HSE06+D3 predicts that F (space group P6$_3$/m) (remark: doubtful: two programs disagree under rVV10) has a calculated band gap of 6.72 eV. PBEsol predicts that Be4S3O (space group P-43m) has a calculated band gap of 2.32 eV. HSE06 gives NiCo$_2$Si$_2$ (space group P3m1) (using the NiCo$_2$Ge$_2$ cell parameters) a calculated band gap of 0.00 eV. QSGW gives 1T-HfS2 (space group P-3m1) (+3% uniaxial strain along [1-100]) a calculated band gap of 2.29 eV. When HfS2 (P-3m1) is measured, the band gap is 1.96 eV (n-type). TASK predicts that Sr$_6$S$_5$Se (space group C2/m) (+1.5% equibiaxial strain in (001)) has a calculated band gap of 3.89 eV. RS-DDH gives CsLi$_2$SeCl (space group I4mm) a calculated band gap of 5.12 eV. r2SCAN+SOC gives AgAl$_5$ (space group P4/mmm) a calculated band gap of 0.00 eV. HSE06 gives Ga$_4$BP$_4$Sb (space group R3m) a calculated band gap of 0.00 eV. r²SCAN gives Ca$_2$CuNiGe$_2$ (space group P$\bar{4}$m2) a calculated band gap of 0.00 eV. HSE06 predicts that ordered Hg$_{0.75}$Cd$_{0.25}$Te (space group P$\bar{4}$3m) has a calculated band gap of 0.30 eV. MN12-SX predicts that TeO3 (space group R-3c) has a calculated band gap of 3.24 eV. When it is measured, the band gap is 3.25 eV (VF3-type rhombohedral (phase I, beta-TeO3), powder). r²SCAN predicts that SnSi$_5$ (space group Imm2) has a calculated band gap of 0.50 eV. M06-SX predicts that SiBr4 (space group I-42m) has a calculated band gap of 5.82 eV. HSE06 gives NbPtCu (space group P$\bar{6}$m2) a calculated band gap of 0.00 eV. HSE06 gives LuNi (space group Pm$\bar{3}$m) a calculated band gap of 0.00 eV. r²SCAN predicts that Sc$_2$Sn (space group I4/mmm) has a calculated band gap of 0.00 eV. evGW@r2SCAN gives RbCsSc2Te4 (space group P-6m2) a calculated band gap of 2.68 eV. BLYP predicts that In$_4$BiP$_3$ (space group P$\bar{4}$3m) has a calculated band gap of 0.00 eV. r²SCAN gives ordered Ga$_{0.5}$Al$_{0.5}$N (space group Pmc2$_1$) (-1% equibiaxial strain in (001)) a calculated band gap of 3.62 eV. DSH gives CsRbLi$_2$I$_4$ (space group Imm2) (ε$_{biax}$ = +2% in the (100) plane, all other strains zero) a calculated band gap of 6.34 eV. MN15 gives As2S3 (space group Pnma) a calculated band gap of 3.12 eV. In experiments on As2S3 (amorphous), the optical gap is 2.4 eV (optical absorption and photoconductivity). PBEsol predicts that Ba2CaF6 (space group Immm) (on the lattice of Ba2PbF6) has a calculated band gap of 6.39 eV. BEEF-vdW gives Y$_2$C electride (ε$_{biax}$ = +1.6% in the (0001) plane, all other strains zero) a calculated band gap of 0.00 eV. In the lab, unstrained Y2C (R-3m) shows a band gap of 0 eV (metallic, no gap). HSE06 gives Y8Si5C (space group I-4) (+2.4% biaxial strain in the (001) plane) a calculated band gap of 0.00 eV.